Calculated properties

At the a learned potential, harmonic, on a structure that the potential relaxed and DFT didn't level, double perovskite Ba2MnWO6 shows a lowest Γ-point optical phonon frequency from a machine-learned potential (negative if imaginary) of 98 1/cm, a highest zone-centre mode wavenumber from an ML force field neglecting LO/TO splitting of 820 1/cm, a minimum phonon frequency over cell-doubling q-points with a machine-learned interatomic potential (negative values denote imaginary frequencies) of 79 1/cm, a wavenumber of the largest imaginary mode from a machine-learned force field (written as negative, 0 if absent) of 0 1/cm, an upper limit of the phonon spectrum predicted by an ML potential of 820 1/cm and an average phonon frequency from a machine-learning interatomic potential of 302 1/cm. Experimentally, it has a highest zone-centre phonon of 810 cm⁻¹ (powder, Raman).
According to HSE06, Sr2MgUO6 (space group P21/c) has a computed direct gap E_g^dir of 4.04 eV.
According to r2SCAN, NdMn6Ge6 (space group P6/mmm) (remark: 4f moments left out; the magnetic order is undecided) has a largest local moment of 2.51 μB, a μ_0M of 0.00 T, a magnitude of the spin polarisation of the Fermi-level density of states of 0.00 % and an energy by which FM order is favored over the best competing order of -14 meV per magnetic atom.
At the r²SCAN+rVV10 level, the (0001) face of calcium aluminum sulfide (CaAl2S4) (space group R-3m) shows an E_surf of 0.1 J/m2.
According to r2SCAN, the (011) surface of MgZr5Ru6 (space group Immm) has an E_surf of 2.4 J/m2.
According to phonons alone in r²SCAN, at 300 K, Mg2Ga5 intermetallic (space group I4/mmm) has a mean free path of conduction electrons at 300 K with the r2SCAN meta-GGA of 12.8 nm.
At the r2SCAN level, La2MgGeO6 (space group R-3) shows a r2SCAN phonon thermal conductivity κ_ph in the direction of best heat conduction at 300 K of 3.90 W/m-K.
According to Meep, on r²SCAN, praseodymium manganese germanide (PrMn2Ge2) (space group I4/mmm) has a 193 nm extinction ratio as a wire-grid polarizer of 20.5 dB and a wire grid polarizer transmission (193 nm) of 30 %.
At the r2SCAN level, the (01-12) face of potassium osmium fluoride (KOsF6) (space group R-3) shows an E_surf of 0.2 J/m2.
According to r2SCAN, cesium erbium cadmium telluride (CsErCdTe3) (space group Cmcm) (temperature: 300) has a lattice thermal conductivity along the most conductive direction at 300 K (BTE, r2SCAN) of 1.31 W/m-K, an isotope-pure κ_ph at T = 300 K, averaged over directions (BTE, r2SCAN) of 0.82 W/m-K, a four-phonon scattering fraction for heat-carrying modes at 300 K from the Boltzmann transport equation with r2SCAN of 16.7 %, a MFP below which phonons contribute 50% of κ_lat at 300 K (r²SCAN, BTE) of 11.9 nm, a κ_L along a at 300 K (BTE, r2SCAN) of 1.31 W/m-K and a κ_L along b at 300 K (r2SCAN, phonon BTE) of 0.32 W/m-K.
According to r2SCAN, the (10-13) face of gadolinium tantalum boride (GdTaB4) (space group P6/mmm) has a work function φ of 3.2 eV.
According to r2SCAN, strontium calcium oxide (Sr3CaO4) (space group I4/mmm) has a ρ of 4.66 g/cm³, an energy relative to competing phases of 28 meV atom⁻¹ and an atomisation energy per atom of 5.35 eV per atom.
According to HSE06, NbRuSb half-Heusler has a computed direct gap E_g^dir of 2.33 eV.
At the HSE06 level, strontium magnesium antimonide (Sr2Mg2Sb3) (space group C2/m) shows a computed direct gap E_g^dir of 0.88 eV.
According to G₀W₀@r²SCAN, silver titanium fluoride (AgTiF6) (space group P-1) (start: r²SCAN) has a QP gap E_g from r2SCAN-based G0W0 of 3.52 eV, a minimum spin-conserving direct band gap (r2SCAN+G0W0) of 3.53 eV, a spin splitting of the conduction band edge (r2SCAN+G0W0) of 0.00 eV and an exchange splitting of the valence band maximum from G₀W₀ on top of r²SCAN of 0.00 eV.
According to r2SCAN, the (010) face of Y3Mg5 intermetallic (space group Cmmm) has an E_surf of 1.0 J/m2.
According to HSE06, tantalum niobium oxide (TaNb2O6) (space group P21/c) has an E_f of -2.7 eV per atom.
According to HSE06, ZrNbO4 (space group C2/m) has a computed direct gap E_g^dir of 1.35 eV.
At the r2SCAN level, Li3VS4 (space group I-42m) shows an atomic volume of 21 Å3/atom.
At the r²SCAN+rVV10 level, copper mercury aluminum telluride (CuHg2AlTe4) (space group I-4) shows an atomic volume of 31 Å3/atom.
According to r2SCAN, Ba3O (space group P63/mcm) has a minimum principal-axis plasma energy ħω_p,min of 1.97 eV, an E_p,mid/E_p,max of the three principal plasma energies of 0.78, a fraction of incident solar radiation absorbed by a flat surface of 64 %, a daylight transmittance at a film thickness of 10 nm of 65 %, a LSPR quality factor −ε′/ε″ (λ = 633 nm) of 0.16 and a reflectance (633 nm) of 38 %.
At the the Wannier-Mott model (on r²SCAN's masses and permittivity) level, Ca3AsP2 (space group P-62m) shows a Wannier-Mott exciton binding energy of 0.155 eV and an a_exc (Wannier-Mott) of 6.2 Å.
At the r2SCAN level, pseudobrookite Fe2TiO5 shows an atomic volume of 11 Å3/atom. As measured, it has a volume of 11.32 Å³/atom (diffraction).
At the r2SCAN level, zinc-blende GeSi shows an atomic volume of 21 Å3/atom.
According to G₀W₀@r²SCAN, B2 ZrRu (space group Pm-3m) has a G0W0 quasiparticle lifetime of electrons 2 eV above the Fermi level of 9.1 fs, an inelastic mean free path (IMFP) of 2 eV electrons from G₀W₀ of 4.1 nm, an inelastic mean free path (IMFP) of 5 eV electrons from G₀W₀ of 0.9 nm, a quasihole lifetime at 2 eV from one-shot GW of 23.1 fs and a hole IMFP at 2 eV (G0W0) of 9.9 nm.
According to r²SCAN0, cadmium beryllium telluride (Cd3BeTe4) (space group P-43m) has an ε(0) of 10.
At the r²SCAN, without spin-orbit coupling, over all directions level, α-Al4SiC4 shows an average electron effective mass of 0.34 m_0.
At the r²SCAN+U level, spinel Ni2GeO4 shows a lowest optical phonon frequency at Γ of 168 1/cm.
At the r2SCAN level, the (110) face of Zr2Cd intermetallic (space group I4/mmm) shows an E_surf of 1.6 J/m2.
According to r²SCAN+rVV10, Bi2AlSe4Br (space group C2/m) has a ρ of 6.68 g/cm³, an energy relative to competing phases of 22 meV atom⁻¹ and an atomisation energy per atom of 3.30 eV per atom.
According to G₀W₀@PBEsol, BaOs4Sb12 skutterudite (start: PBEsol) has a τ_e at 2 eV (G₀W₀, PBEsol starting point) of 12.9 fs, an electron inelastic mean free path at 2 eV (G0W0 on top of PBEsol) of 3.2 nm, a PBEsol+G0W0 quasiparticle lifetime of holes 2 eV below the Fermi level of 4.0 fs, a hole λ_inel (2 eV, G₀W₀ on PBEsol) of 1.2 nm and an electron inelastic mean free path at 5 eV (G0W0 on top of PBEsol) of 1.5 nm.
According to r2SCAN, Sr2OTe (space group P4/nmm) has a shear modulus G of 19 GPa and an E-modulus of 51 GPa.